Task: estimate the PBEsol result for BaSrCa2Sb2O in I4mm (remark: without LO-TO splitting).
Answer: highest zone-center phonon frequency 294 cm-1

Task: estimate the PBEsol result for SnSi$_{4}$Ge$_{2}$C in #8 ((001) plane strained biaxially by -3%) (remark: without LO-TO splitting).
Answer: highest zone-center phonon frequency 755 cm-1

Task: estimate the r²SCAN result for SnGe2S6 in C2/c (on the lattice of SnGe2Se6) (remark: without LO-TO splitting).
Answer: highest zone-center phonon frequency 396 cm-1

Q: What does r²SCAN give for Ca$_{3}$Sc$_{2}$O$_{6}$ in #139 (under 6 GPa) (remark: without LO-TO splitting)?
A: The highest zone-center phonon frequency is 752 cm-1.

Q: What does PBEsol give for Zr3IrRh2Zn3 in P-62m (remark: without LO-TO splitting)?
A: The highest zone-center phonon frequency is 228 cm-1.

Q: What does r²SCAN give for Heusler TaRu2Al in Fm-3m (remark: without LO-TO splitting)?
A: The highest zone-center phonon frequency is 307 cm-1.

Task: estimate the EAM (force field) result for W$_{5}$Ag in #65 ((001) plane strained biaxially by +1%) (remark: without LO-TO splitting).
Answer: highest zone-center phonon frequency 227 cm-1

Q: What does PBEsol give for MgCd2AsClI2 in Pm (on the lattice of MgZn2AsClI2) (remark: without LO-TO splitting)?
A: The highest zone-center phonon frequency is 331 cm-1.

Task: estimate the PET-MAD-S 1.6 (machine-learned potential) result for Ga$_{2}$Al$_{2}$PN$_{3}$ in #25 (remark: without LO-TO splitting).
Answer: highest zone-center phonon frequency 696 cm-1

Q: What does PET-MAD-S 1.6 (machine-learned potential) give for Zr$_{3}$C$_{2}$ in #164 ((11$\bar{2}$0) plane strained biaxially by +0.75%) (remark: without LO-TO splitting)?
A: The highest zone-center phonon frequency is 571 cm-1.

Task: estimate the PBEsol result for InGaB$_{2}$P$_{3}$Sb in #8 (remark: without LO-TO splitting).
Answer: highest zone-center phonon frequency 693 cm-1

Task: estimate the PBEsol result for Zn$_{4}$GeSe$_{5}$ in #79 (remark: without LO-TO splitting).
Answer: highest zone-center phonon frequency 198 cm-1

Task: estimate the r²SCAN result for NH$_{4}$At in #44 ((001) plane strained biaxially by +1%) (remark: without LO-TO splitting).
Answer: highest zone-center phonon frequency 3424 cm-1

Q: What does PBEsol give for CaRuO$_{4}$ in #88 ((001) plane strained biaxially by -0.5%) (remark: without LO-TO splitting)?
A: The highest zone-center phonon frequency is 822 cm-1.

Q: What does r²SCAN give for LaNi$_{2}$Ga$_{2}$ in #139 (remark: without LO-TO splitting)?
A: The highest zone-center phonon frequency is 245 cm-1.

Q: What does LDA give for RhZn in Pm-3m (on the lattice of RhAl) (remark: without LO-TO splitting)?
A: The highest zone-center phonon frequency is 239 cm-1.

Q: What does LDA give for B1 gallium(III) nitride (remark: without LO-TO splitting)?
A: The highest zone-center phonon frequency is 243 cm-1.
When GaN (F-43m) is measured, the highest zone-centre phonon is 552 cm⁻¹.

Task: estimate the r²SCAN+D3(BJ)-ATM result for 2H-cuprous aluminate in #194 (remark: without LO-TO splitting).
Answer: highest zone-center phonon frequency 869 cm-1
Experimentally, CuAlO2 (delafossite, R-3m) has a highest zone-centre phonon of 767 cm⁻¹ (powder, Raman spectroscopy).

Task: estimate the PBEsol result for GaAl4P5 in I-4 (+1% biaxial strain in the (110) plane) (remark: without LO-TO splitting).
Answer: highest zone-center phonon frequency 430 cm-1

Q: What does HSE06 give for CaMnF$_{6}$ in #148 ((0001) plane strained biaxially by +0.5%) (remark: without LO-TO splitting)?
A: The highest zone-center phonon frequency is 654 cm-1.

Q: What does r²SCAN give for Cs$_{2}$K$_{2}$OI$_{2}$ in #139 (remark: without LO-TO splitting)?
A: The highest zone-center phonon frequency is 263 cm-1.

Q: What does PBEsol give for Ca2LaAgF8 in I4/mmm (remark: without LO-TO splitting)?
A: The highest zone-center phonon frequency is 417 cm-1.

Task: estimate the PET-OMat-S (machine-learned potential) result for TaPd$_{2}$ in #71 ((001) plane strained biaxially by +2.4%) (remark: without LO-TO splitting).
Answer: highest zone-center phonon frequency 199 cm-1

Q: What does HSE06+D3(BJ) give for zirconium ditelluride in #166 (remark: without LO-TO splitting)?
A: The highest zone-center phonon frequency is 234 cm-1.